DFT results

formula; space group; case; method; remark; result; measured
tetragonal BeZnSn₂As₄; I4̄; -; PET-OMat-S+D3(BJ) (machine-learned potential); -; heat of formation -0.13 eV per atom; -
hexagonal LuCuCd; P6₃/mmc; -; DFT-PBEsol; -; Debye characteristic temperature from elastic data 204.9 K; -
tetragonal In₃NSb₂; I4̄m2; -; DFT (LDA); -; lowest zone-center optical phonon frequency (negative if imaginary) 26.10 cm⁻¹; -
CaMgPO4F; C2/c; +2.25% shear strain between [100] and [010]; DFT-r2SCAN; -; "lowest zone-center optical phonon frequency (negative if imaginary) 53.77 cm⁻¹; ⟨ε∞⟩ 2.623; mean long-wavelength refractive index 1.619"; unstrained CaMgPO4F (isokite, C2/c): refractive index = 1.594 (at 589 nm, monoclinic)
trigonal ZrPd₂O₆; P3̄1m; +0.5% uniaxial strain along [1-100]; DFT-PBEsol; -; "E(ε) − E(0) 0.180 meV per atom; uniaxial stress (+ tensile, − compressive) 1.036 GPa"; -
β-Mg₂Si; -; -; r2SCANh; -; theoretical bandgap 0.77 eV; band gap = 0.77 eV (extrapolated to 0 K)
tetragonal CdZnSnSe₄; I4̄; +2% biaxial strain in the (001) plane; DFT-r2SCAN; -; "lattice parameter a 5.958 Å; lattice parameter c 11.02 Å; density ρ 5.198 g/cc; mean nearest-neighbour distance 2.513 Å; minimum first-shell distance around Zn 2.470 Å; longest Zn–neighbour distance in the first coordination sphere 2.470 Å"; -
As2Se2IBr; Pm; -; r2SCAN+D4; -; theoretical bandgap 1.29 eV; -
orthorhombic TiMoGe₂; Imm2; -; WC; -; "near-Fermi-level density of states (DOS, window half-width ≈ 0.2 eV) 0.722 states/eV per atom; mean magnitude of the group velocity on the Fermi surface 3.740 10⁵ m/s"; -
monoclinic Sn₄PbGeS₂Te₄; Cm; -; PET-OMat-S (machine-learned potential); -; volume per atom 30.5 A^3/atom; -
cubic NaAg₃ZrSe₄; P4̄3m; +1% biaxial strain in the (111) plane; DFT-r2SCAN; -; εs 7.0; -
monoclinic Cs₂AuCuSe₂; C2/m; -; DFT-r2SCAN; -; conduction-band effective mass 0.40 m_0; -
tetragonal ZrAu; P4/nmm; -; DFT-r2SCAN; -; near-Fermi-level density of states (DOS, window half-width ≈ 0.4 eV) 0.504 states/eV per atom; -
trigonal Sn₅Ge₄Si₃; P3m1; -; PET-MAD-S 1.6 (machine-learned potential); -; "single-crystal elastic constant C44 23.54 GPa; VRH Poisson's ratio 0.283; Vickers hardness predicted by an empirical model 4.280 GPa; speed of sound (longitudinal, polycrystalline) 4.347 km s⁻¹; transverse sound velocity vt of the polycrystalline aggregate 2.393 km s⁻¹; Debye characteristic temperature from elastic data 264.4 K"; -
LuCoIrGe2; I-4m2; on the lattice of LaCoIrGe2; DFT-r2SCAN; -; lowest zone-center optical phonon frequency (negative if imaginary) 60.03 cm⁻¹; -
Ti2Se3; R-3c; -0.5% biaxial strain in the (0001) plane; GFN1-xTB (tight binding); -; theoretical bandgap 0.00 eV; -
tetragonal SbSeO; I4/mmm; -; DFT-r2SCAN; doubtful: the gap is so narrow that the bands may be crossed or inverted; theoretical direct gap Eg,dir 0.249 eV; -
tetragonal ordered K₁.₅Na₀.₅Se; P4̄m2; -; MGGAC; -; conduction-band effective mass 0.36 m_0; -
orthorhombic Zr₃Ir₂NiZnAl₂; Amm2; on the lattice of Ti3Ir2NiZnAl2; DFT-PBEsol; -; electron mean free path at room temperature 4.741 nm; -
cubic Mg₂C; Fm3̄m; +0.75% biaxial strain in the (110) plane; DFT (LDA); without LO-TO splitting; highest optical phonon frequency at Γ 422 cm⁻¹; -
rhombohedral BaScSe₂; R3̄m; -; DFT-PBEsol; -; heat of formation -1.82 eV per atom; -
cubic Lu₃Zr; Pm3̄m; -; SOGGA; doubtful; mean magnitude of the group velocity on the Fermi surface 2.672 10⁵ m/s; -
LaAg3Zn; Cm; -; BEEF-vdW; -; heat of formation -0.23 eV per atom; -
rhombohedral BaSrAsI; R3m; -; DFT-PBEsol; -; lowest zone-center optical phonon frequency (negative if imaginary) 57.24 cm⁻¹; -